Calculated properties

## orthorhombic Ba₂O₉SrTi₃ [#38], -0.5% biaxial strain in the (001) plane
PBE results
electron effective mass: 0.62 m_0

## CoAl2CrO6 [R3]
PBE+U results
net magnetization: 0.30 μB per atom

## ordered HfS₀.₅Se₁.₅, ultrathin sheet
PBE results
VBM depth below vacuum: 5.69 eV

## hexagonal In₂O₆SnZn [#187], at 10 GPa
HSE06 results
calculated electronic band gap: 0.33 eV

## SnSiGe8C2 [Cm], +1.6% biaxial strain in the (010) plane
PBEsol results
density of states N(E) averaged over approximately EF ± 0.4 eV: 0.113 states/eV per atom
strain energy per atom: 5.510 meV/atom
⟨σ∥⟩ (tension positive): 2.808 GPa

## Ru3IrO8 [C2/m], +0.75% biaxial strain in the (001) plane
revTPSS results
density of states N(E) averaged over approximately EF ± 0.4 eV: 0.501 states/eV per atom

## Bi3Sb5 [R3m], +4.5% shear strain between [0001] and [11-20]
PBE results
average nearest-neighbour interatomic distance: 2.978 Å
shortest center-to-vertex distance in the Bi coordination polyhedron: 3.008 Å
longest center-to-vertex distance in the Bi coordination polyhedron: 3.054 Å

## Pt₃SSe₄Te, ultrathin sheet, +0.8% uniaxial strain along a shortest lattice vector
PET-OMat-S (machine-learned potential) results
strain energy per atom: 0.414 meV/atom
uniaxial stress (tension positive): 0.429 N/m

## hexagonal Al₆BaHfNi₄ [#191], +2.4% biaxial strain in the (0001) plane, other dimensions held
LDA results
density of states N(E) averaged over approximately EF ± 0.4 eV: 0.628 states/eV per atom

## cubic Ag₂NiSn [#216]
PBEsol results
density of states N(E) averaged over approximately EF ± 0.2 eV: 0.417 states/eV per atom
Fermi-surface average of vF: 8.015 10⁵ m/s

## trigonal In₂O₆ScY [#164]
PBEsol results
electron effective mass: 0.33 m_0

## trigonal Si₅Sn [#157]
r²SCAN results
volume: 22.2 Å³ per atom

## hexagonal ordered W₀.₅Mo₀.₅Co₃ [#187], +1.6% biaxial strain in the (11-20) plane
PBE results
net magnetization: 0.24 μB per atom

## orthorhombic HfO₄V [#31]
PBE+U results
remark: doubtful: it includes the strain energy of another functional's geometry
relative energy E_rel (reference: P21/c structure): -12.28 meV/atom

## trigonal N₂SiZn [#156]
PET-OMat-S (machine-learned potential) results
lowest zone-center optical phonon frequency (negative if imaginary): 164.7 cm^-1

## NTi
rSCAN results
volume: 9.5 Å³ per atom
measured: volume = 9.51 Å³/atom (diffraction)

## cubic As₃Ba₄ [#220], -4.5% uniaxial strain along [001]
PET-OMat-S (machine-learned potential) results
volume: 35.5 Å³ per atom

## rock-salt NZr
AM05 results
bulk modulus: 268 GPa
measured: bulk modulus = 248 GPa

## cubic Br₄Ca₄Ge [#215]
PBEsol results
formation energy from the elements: -1.42 eV per atom

## Ir2NiAgAl8 [C222]
PBE results
density of states N(E) averaged over approximately EF ± 0.4 eV: 0.445 states/eV per atom

## hexagonal NbP [#187]
PBEsol results
bulk modulus: 200 GPa
measured: NbP (I41md): bulk modulus = 207 GPa (synchrotron XRD in a diamond anvil cell)

## monoclinic CHfN₈Si₄ [#6]
r2SCAN+rVV10 results
remark: doubtful: it includes the strain energy of another functional's geometry
formation energy from the elements: -0.81 eV per atom

## CoNiSi4 [C2/m], +1.5% uniaxial strain along [001]
revPBE results
density of states N(E) averaged over approximately EF ± 0.4 eV: 0.199 states/eV per atom

## monoclinic NbO₈Ti₃ [#10], +3% biaxial strain in the (100) plane
GFN1-xTB (tight binding) results
density of states N(E) averaged over approximately EF ± 0.4 eV: 0.336 states/eV per atom
strain energy per atom: 12.25 meV/atom
⟨σ∥⟩ (tension positive): 6.837 GPa